According to PBE+D3(BJ), zincblende indium phosphide [F4̄3m] has a volume of 25.6 Å³/atom. Measurements on it find a volume of 25.27 Å³/atom (diffraction).
At the PBE+D3(BJ) level, S₂Se₂SnW [Cm] shows an average nearest-neighbor distance at the 6-coordinate Sn site of 2.739 Å.
At the DFT-PBE level, NiCO3 [R-3c] shows a volume of 9.2 Å³/atom. Experiment gives it a volume of 9.05 Å³/atom (diffraction).
According to SevenNet-l3i5 (machine-learned potential), magnesium zirconium indium carbide (MgZrInC) [P6̄m2] has a volume of 18.7 Å³/atom.
According to DFT (r2SCAN), half-Heusler FeSbTa has a min. optical phonon freq. at Γ (imag. as negative) of 181.9 cm^-1.
At the DFT (LDA) level, bismuth monobromide (BiBr) [C2/m] (cell parameters taken from BiI) (remark: doubtful: the gap is so narrow that the bands may be inverted) shows an electron effective mass m* of 0.12 m_e.
According to PBE+D3(BJ), gray selenium (Se) (-2.25% strain along the [112̄0] axis, no transverse cell relaxation) has an average nearest-neighbor distance of 2.446 Å, a shortest Se–neighbor distance in the first coordination shell of 2.444 Å and a longest Se bond length in the first coordination shell of 2.451 Å.
At the DFT (r2SCAN) level, Au₃Bi intermetallic [Pmmn] shows a heat of formation of 0.04 eV atom⁻¹.
According to PET-OMat-S (machine-learned potential), cobalt platinum palladium silicide (CoPt₄Pd₃Si₈) [Pm] (uniaxial strain ∥ [100]: +1.2%) has an energy relative to the unstrained structure of 0.750 meV atom⁻¹ and a σ_uniaxial (tensile > 0) of 1.387 GPa.
According to PET-OMat-S (machine-learned potential), tin silicide (Sn₂Si) [P3m1] has a volume of 30.8 Å³/atom.
At the PET-MAD-S 1.6 (machine-learned potential) level, AlAsIn₂P₂ [P3m1] shows a min. optical phonon freq. at Γ (imag. as negative) of 45.11 cm^-1.
At the DFT-PBE level, lanthanum cobalt arsenide (LaCo₂As₂) [I4/mmm] shows a magnetic moment per atom of 0.33 μB/atom. As measured, it has a saturation moment per atom of 0.2 μB (single crystal, 2 K, magnetization against field).
According to PET-OMAD-S (machine-learned potential), Cl₁₆Ga₄Hg₁₁P₄ [C2/m] (+2% strain along the [001] axis, no transverse cell relaxation) has an energy relative to the unstrained structure of 1.838 meV atom⁻¹ and a σ_uniaxial (tensile > 0) of 0.931 GPa.
At the DFT-PBE level, magnesium zinc sulfide (MgZn₄S₅) [R3m] (biaxial ε_∥ = +1.5%, (0001) plane) shows a low-frequency dielectric constant of 9.2.
At the PET-OMAD-S (machine-learned potential) level, LiBi6Se8 [R-3] shows a heat of formation of -0.34 eV atom⁻¹.
According to PET-OMat-S (machine-learned potential), platinum gold zinc germanide (PtAuZn₂Ge₂) [R3m] has a C44 of 9.52 GPa, a Poisson's ratio (Voigt–Reuss–Hill average) of 0.438, a longitudinal sound velocity v_l (polycrystalline) of 3.322 km s⁻¹, a v_t (polycrystal) of 1.104 km s⁻¹ and a Debye temperature (elastic) of 140.7 K.
At the r²SCAN+D3(BJ) level, zincblende aluminum phosphide [F4̄3m] ((110) biaxial strain, ε_∥ = -3%, ε_⊥ = 0) shows a calculated band gap of 1.62 eV. In experiments on unstrained AlP (zincblende, F-43m), the band gap is 2.45 eV (298 K, indirect).
According to DFT-PBEsol, GeO₈Si₃ [P3] (remark: doubtful) has a shortest Ge–neighbor distance in the first coordination shell of 1.722 Å and a longest Ge bond length in the first coordination shell of 1.740 Å.
At the DFT-PBEsol level, cadmium zinc telluride (CdZn₄Te₅) [I4̄m2] (at 6 GPa) shows a lattice parameter along the a axis of 4.201 Å, a c-axis lattice parameter of 29.93 Å, a crystal density of 6.364 g cm⁻³, an average nearest-neighbor distance of 2.564 Å, a shortest Te–neighbor distance in the first coordination shell of 2.545 Å and a longest Te bond length in the first coordination shell of 2.702 Å.
At the DFT (r2SCAN) level, dicopper tin trisulfide (Cu₂SnS₃) [Cm] shows an electronic density of states near the Fermi level (within about 0.4 eV) of 0.324 states/eV per atom.
According to PBE0@PBE, Mg₃SSe₂ [Imm2] has a calculated band gap of 4.38 eV.
At the PET-OMat-S (machine-learned potential) level, tungsten titanium vanadium oxide (WTiV₂O₈) [C2/m] (uniaxial strain ∥ [100]: +3%) shows a volume of 11.2 Å³/atom.
According to r²SCAN+rVV10, CoIrNiPdSi₈ [R3m] has a volume of 14.0 Å³/atom.
At the SCAN level, AlAs₄Ga₆N₃ [R3m] shows a calculated band gap of 0.00 eV.